Computed values

| compound | symmetry | theory | remark | V/N [Å³ per atom] | measured |
|---|---|---|---|---|---|
| scheelite-type CaMoO₄ | I4₁/a | r2SCAN+D3 | - | 13 | volume 12.98 Å³/atom (diffraction) |
| V₂CAs MAX phase | - | B3LYP | - | 12 | - |
| orthoferrite TmFeO₃ | - | DFT (LDA) | - | 10 | volume 11.10 Å³/atom (diffraction) |
| perovskite KNiF₃ | Pm3̄m | vdW-DF2 | - | 14 | - |
| TiOBr | Pmmn | PBE+D3 | - | 18 | volume 18.77 Å³/atom (diffraction) |
| K₂Au₂SnS₄ | P1̄ | PBE0 | it relaxed far from the starting structure | 32 | volume 26.85 Å³/atom (diffraction) |
| Pd₂Ga | Pnma | revTPSS | - | 14 | volume 14.54 Å³/atom (diffraction) |
| CaV₂O₆ | C2/m | vdW-DF-cx | - | 14 | - |
| half-Heusler HfNiSn | F4̄3m | DFT (r2SCAN) | - | 19 | volume 18.76 Å³/atom (diffraction) |
| TmAu2 | I4/mmm | HSE06+D3 | - | 19 | volume 19.69 Å³/atom (diffraction) |
| LiNb₃O₈ | P2₁/c | r2SCAN0 | - | 11 | volume 11.39 Å³/atom (diffraction) |
| Li2ZrF6 | P-31m | B3LYP | - | 11 | volume 11.12 Å³/atom (diffraction) |
| MgCu2-type LuAl₂ | - | vdW-DF3-opt2 | - | 19 | - |
| CaC₂ | I4/mmm | HSE06+D3 | - | 15 | CaC2 (P-1): volume 16.32 Å³/atom (diffraction) |
| anti-CdCl2-type Y₂C | - | r2SCAN+rVV10 | - | 23 | volume 22.71 Å³/atom (diffraction) |
| LuMnO3 | P63cm | DFT (PBE) | - | 12 | volume 11.96 Å³/atom (293 K, diffraction) |